Simulation summary

MnTa2Se4 (space group C2/m) by r2SCAN (remark: metallic, and in good metals electrons carry most of the heat) -> bulk over shear modulus 1.90, longitudinal sound speed 4.01 km/s, transverse sound speed 2.23 km/s, mean sound speed 2.48 km/s, Debye temperature 271 K, minimum lattice thermal conductivity 0.63 W/(m K)
Y6Co2Pt intermetallic (space group Immm, no. 71) by r2SCAN -> volume 24 Å³ per atom
strontium lanthanum telluride SrLa4Te5 (space group I4/mmm, no. 139) by r2SCAN+rVV10 -> resistivity times mean free path along worst axis 29.4 ×10⁻¹⁶ Ω m²
Fe2P2O7 (space group P-1, no. 2) by r2SCAN+U -> elastic constant (C44) 67.3 GPa, elastic constant (C55) 58.6 GPa, elastic constant (C66) 82.4 GPa, elastic constant (C14) -5.7 GPa, elastic constant (C15) 12.9 GPa, elastic constant (C16) 13.6 GPa
potassium lanthanum oxide KLaO2 (space group P63/mmc, no. 194) by r2SCAN -> r2SCAN gap without the coupling 4.25 eV
sodium thulium chloride Na3TmCl6 (space group R-3, no. 148) by r2SCAN+rVV10 -> distance to the next valence band 0.00 eV
SrCuO2I (space group Cmcm, no. 63) by r2SCAN -> electron mass (along c) 0.84 m_e, electron mass (along a) 1.6 m_e
C12H12F6N4Si (space group P-1) by r2SCAN+rVV10 -> electron mass (at 13° from a) 1.1 m_e, electron mass (at 16° from the normal to the ac plane) 5.7 m_e, electron mass (at 6° from the normal to the ab plane) 14 m_e
La2SnBi6 intermetallic (space group C2/m, no. 12) by r2SCAN+rVV10 -> elastic constant (C46) -6.5 GPa
Fe4Ta2O9 (space group Cc) by HSE06 -> calculated band gap 3.0 eV
TiRh3Al2 intermetallic (space group P4/mmm, no. 123) by r2SCAN -> resistivity times mean free path along worst axis 37.4 ×10⁻¹⁶ Ω m²
Ca3Cu (space group P4/mmm) by r2SCAN -> mean Bader basin volume (Ca) 28.7 Å³, mean Bader basin volume (Cu) 41.1 Å³
zirconium titanium indium nitride Zr2TiInN (space group P4/mmm, no. 123) by r2SCAN -> absorption of a small sphere in water (400 to 700 nm) 12 μm²/μm³, absorption of a small sphere in water (700 to 1350 nm) 5.3 μm²/μm³
silver chromium chloride Ag5Cr2Cl12 (space group C2/m, no. 12) by r2SCAN+U -> volume 23 Å³ per atom
strontium nickel arsenide SrNi2As2 (space group I4/mmm, no. 139) by r2SCAN -> field gradient Vzz (Sr) -1.10 ×10²¹ V/m², field gradient's asymmetry (Sr) 0.00, quadrupole coupling size (Sr) 8.10 MHz, highest NQR line (Sr) 1.35 MHz, field gradient Vzz (Ni) 1.27 ×10²¹ V/m², field gradient's asymmetry (Ni) 0.00
AgInGeSe4 (space group I-4, no. 82) by r2SCAN+rVV10 -> field gradient Vzz (Ag) 1.18 ×10²¹ V/m², field gradient's asymmetry (Ag) 0.00, field gradient Vzz (In) -0.97 ×10²¹ V/m², field gradient's asymmetry (In) 0.00, quadrupole coupling size (In) 18.2 MHz, highest NQR line (In) 3.03 MHz
V2RuPt intermetallic (space group Cmmm, no. 65) by r2SCAN -> formation energy -0.5 eV per atom
barium niobium oxide BaNb2O6 (space group Pbam, no. 55) by GW (G0W0@r2SCAN) -> calculated band gap 4.3 eV; vs experiment: BaNb2O6 (C2221): band gap 3.77 eV (powder, diffuse reflectance)
Pa2AsN2 (space group P-3m1, no. 164) by r2SCAN -> magnetic moment 0.2 μB per atom
CuF3 (space group C2/m) by r2SCAN+rVV10 -> electron mass (along a) 6.1 m_e, electron mass (along b) 6.5 m_e
rubidium lanthanum chromium oxide RbLaCr2O8 (space group P4/nnc, no. 126) by r2SCAN -> formation energy -2.4 eV per atom
Zr2CoGa8 intermetallic (space group P4/mmm, no. 123) by r2SCAN -> reflectance (450 nm) 51 %, reflectance (550 nm) 56 %, reflectance (633 nm) 54 %, reflectance (650 nm) 54 %
HfFeC (space group P-62m) by r2SCAN -> absorption of a small sphere in water (400 to 700 nm) 10 μm²/μm³, absorption of a small sphere in water (700 to 1350 nm) 5.1 μm²/μm³
Ir3Zn5 intermetallic (space group Cmmm, no. 65) by r2SCAN -> states at Fermi level with spin-orbit coupling 0.37 per eV per atom, cohesive energy with spin-orbit coupling 3.53 eV/atom
strontium calcium plutonium oxide Sr2CaPuO6 (space group P21/c, no. 14) by r2SCAN shifted to the HSE06 gap -> calculated onset above band gap 0.22 eV, onset of direct absorption at 10 per μm 4.31 eV, direct absorption at 589 nm 0.00 per μm, efficiency of an ideal solar cell 0.5 μm thick by direct absorption 2.9 %
Sr7Ca intermetallic (space group Fm-3m, no. 225) by r2SCAN -> interband ε2 (3 eV) 2.3, interband ε2 (5 eV) 1.7
MgRhAgIn intermetallic (space group F-43m, no. 216) by r2SCAN -> electrons per atom (filled shells, In 5p) 2.7, band centre from the Fermi level (filled shells, In 5p) -3.35 eV
Mn5B6 (space group Cmmm) by r2SCAN -> magnetisation 1.46 T, spin polarisation at Fermi level 23 %
NiIr4 intermetallic (space group I4/m, no. 87) by r2SCAN -> site moments (Ni) 0.71 μB, site moments (Ir) 0.13 μB
cesium rubidium selenide CsRbSe3 (space group Cmc21, no. 36) by r2SCAN+rVV10 -> gap slope with pressure 11.5 meV/GPa, calculated gap slope with log volume -0.19 eV, calculated least direct gap slope with log volume -0.51 eV, hydrostatic bulk modulus 16.6 GPa
ScAgSn intermetallic (space group P-62m, no. 189) by r2SCAN -> elastic constant (C11) 137 GPa, elastic constant (C12) 53.3 GPa, elastic constant (C13) 67.9 GPa, elastic constant (C33) 131 GPa, elastic constant (C44) 49.7 GPa
chromium zirconium sulfide CrZr2S4 (space group C2/m, no. 12) by r2SCAN -> states at the Fermi level 0.28 per eV per atom